Task: estimate the MS1 result for PdSn4 [Ccce] (+3% uniaxial strain along [100]) (remark: doubtful: the cell may not be fully relaxed).
Answer: volume 24.0 Å3/atom
In the lab, unstrained PdSn4 (Ccce) shows a volume of 23.55 Å³/atom (diffraction).

Task: estimate the PBEsol+DMFT result for Mn3Rh [P-4m2] (+5.4% shear strain between [001] and [110]).
Answer: maximum PM-phase persistent d-shell moment 1.761 Bohr magnetons, largest equal-time local magnetic moment of any d shell 2.648 Bohr magnetons and quasiparticle mass enhancement 3.781

Task: estimate the PBE0 result for As4GeS8 [F-43m].
Answer: calculated VBM–CBM gap 2.16 eV

Task: estimate the PBEsol result for Cd₅FeY [P4/mmm] (remark: not the ground state).
Answer: net magnetization 0.00 μ_B/atom

Q: What does rVV10 give for C₁₆H₂₂Br₆F₂N₂Pb [P-1]?
A: The VRH shear modulus G is 3.62 GPa, the isotropic Young's modulus in the Voigt–Reuss–Hill (VRH) scheme is 9.94 GPa and the Poisson's ratio (Voigt–Reuss–Hill average) is 0.372.

Q: What does HSE06 give for Al₄As₄B₃P₃ [R3m]?
A: The calculated minimum direct energy gap is 1.328 eV.

Q: What does CHGNet 0.3.0 (machine-learned potential) give for Al₃InLa₄Zn₄ [Pm]?
A: The volume is 24.0 Å3/atom.

Task: estimate the AM05 result for Ge2Sn2STe3 [Pmmm].
Answer: volume 26.8 Å3/atom

Q: What does PBEsol give for Mo6Al7 [R-3m]?
A: The calculated VBM–CBM gap is 0.00 eV.

Q: What does HSE06 give for PbSb2O6-type NiO₆Sb₂ (at 1.5 gigapascals)?
A: The calculated VBM–CBM gap is 3.45 eV.
Measurements on NiO6Sb2 (tetragonal trirutile, P42/mnm) find a band gap of 3.2 eV (powder, nanostructure, UV-vis absorption).

Q: What does r2SCAN0 give for C₂N₂S [Pbca]?
A: The calculated minimum direct energy gap is 5.936 eV.

Task: estimate the rMS-RPBEl result for S₄Se₆V₅ [P3m1] (-3.6% [1-100] uniaxial strain).
Answer: electronic density of states near the Fermi level (within about 0.4 eV) 0.610 states/eV per atom